KrF3 (P21/c) / GW (G0W0@PBEsol) / calculated smallest direct gap: 6.403 eV
triclinic SbPS2Se2 (P1) / evGW0@r²SCAN / calculated smallest direct gap: 2.059 eV
B2Al5As4P3 (R3m) / HSE / calculated smallest direct gap: 1.271 eV
Sr2HfPtO6 (Fm-3m), at 10 GPa / mTASK / calculated smallest direct gap: 2.862 eV
Li2Ta2SeTe3 (P3m1), at 1 GPa / SCAN / calculated smallest direct gap: 0.886 eV
PbF4 (C2/c) / r²SCAN / calculated smallest direct gap: 1.968 eV
rhombohedral Ca4NiS6 (R-3c) / GGA-PBEsol / calculated smallest direct gap: 0.284 eV
trigonal Sr3In3Ge2TaO14 (P321) / HSE / calculated smallest direct gap: 4.529 eV
trigonal InAl3P3As (P3m1) / HSE / calculated smallest direct gap: 2.383 eV
Rb4TaNb3N8 (P-4) / HSE / calculated smallest direct gap: 3.002 eV / median energy of the optical transitions: 6.021 eV
rock-salt yttrium nitride, (110)-plane biaxial strain: +1.6% / QSGW / calculated smallest direct gap: 1.854 eV [measured: unstrained YN (Fm-3m): smallest direct gap 1.45 eV (powder, optical absorption edge)]
monoclinic C6F4I2 (P2_1/c), (001) biaxial strain, ε_∥ = +2%, ε_⊥ = 0 / r²SCAN+D3(BJ) / calculated smallest direct gap: 3.215 eV
monoclinic Mg2Ta2O7 (C2/m), uniaxial strain ε = -1% along [100] / HSE / calculated smallest direct gap: 5.574 eV / median energy of the optical transitions: 10.46 eV
monoclinic BaZrHf2O7 (C2) / SCAN+rVV10 / calculated smallest direct gap: 4.053 eV
monoclinic BaCaSr2Zn2Bi4 (Cm), (001)-plane biaxial strain: -1.5% / HSE / calculated smallest direct gap: 0.281 eV
orthorhombic ordered SrSe0.25Te0.75 (Cmmm), in the Ca4SeTe3 lattice / HSE / calculated smallest direct gap: 1.881 eV
tetragonal BeCu2GeS4 (I-4), (001)-plane biaxial strain: -1% / WC / calculated smallest direct gap: 1.198 eV
monoclinic silica (SiO2) (P2_1/c), (100)-plane biaxial strain: -2.25% / DD-RSH-CAM / calculated smallest direct gap: 10.95 eV [measured: unstrained SiO2 (P42/mnm): optical gap 8.75 eV (single crystal, 290 K, optical absorption threshold)]
CdHg3ZnTe5 (R3m) / HSE / calculated smallest direct gap: 0.387 eV
orthorhombic C4H12CdI2N4Se4 (Fdd2) / DD-r²SCANH / calculated smallest direct gap: 4.163 eV
Zn5SeTe4 (I-4) / DD-PBE0 / calculated smallest direct gap: 1.796 eV / median energy of the optical transitions: 5.018 eV
cubic BaSrAgSb (F-43m), in the BaSrAgBi lattice / r²SCAN (remark: doubtful) / calculated smallest direct gap: 0.841 eV
CuInSnTe4 (I-4) / GGA-PBEsol / calculated smallest direct gap: 0.241 eV
rhombohedral LuBiC3N6 (R3) / r²SCANh / calculated smallest direct gap: 4.002 eV
orthorhombic Ca3ScNSb2 (Immm), uniaxial strain ε = +0.5% along [010] / HSE / calculated smallest direct gap: 0.769 eV / energy relative to the unstrained cell: 0.049 meV/atom / uniaxial stress, positive in tension: 0.632 GPa
Zn2HgS2Te (I-4m2) / HSE / calculated smallest direct gap: 1.410 eV
monoclinic Sr4SbAsBr2 (P2_1/m) / HSE / calculated smallest direct gap: 1.585 eV
MgGeAs2 (I-42d), at 1 GPa / HSE / calculated smallest direct gap: 1.645 eV / hole mass (harmonic mean over directions): 0.209 m_e
trigonal SrCaAg2AsP (P-3m1) / HSE / calculated smallest direct gap: 0.589 eV
Cd5Mg2Te7 (R3m) / HSE / calculated smallest direct gap: 1.857 eV
tetragonal Nb2Rh2InSb (I-42d) / TPSSh / calculated smallest direct gap: 0.803 eV
cubic PbSrInSbO6 (F-43m), in the PbSrBiSbO6 lattice / r²SCAN / calculated smallest direct gap: 0.918 eV